Calculated properties

| Compound | Space group | experimental value | Method | Mean atomic volume [Å³ per atom] |
|---|---|---|---|---|
| Ba$_{2}$SnS$_{4}$ | P2$_{1}$/c | Ba2SnS4 (Pna21): volume 29.54 Å³/atom (diffraction) | HSE | 29.4 |
| LaPS$_{3}$ | Pna2$_{1}$ | - | r²SCAN | 22.9 |
| NiVF6 | R-3 | - | r2SCAN+U | 12.0 |
| RbKS | Pnma | - | r²SCAN | 32.5 |
| chalcopyrite CuGaS$_{2}$ | - | volume 18.75 Å³/atom (diffraction) | r²SCAN | 18.6 |
| Fe$_{4}$(PO$_{4}$)$_{3}$ | Cc | - | r2SCAN+U | 11.9 |
| triclinic MnC4N4H20Te2 | P-1 | - | r2SCAN+rVV10 | 9.8 |
| Th3B2C3 | P2/m | - | r²SCAN | 16.2 |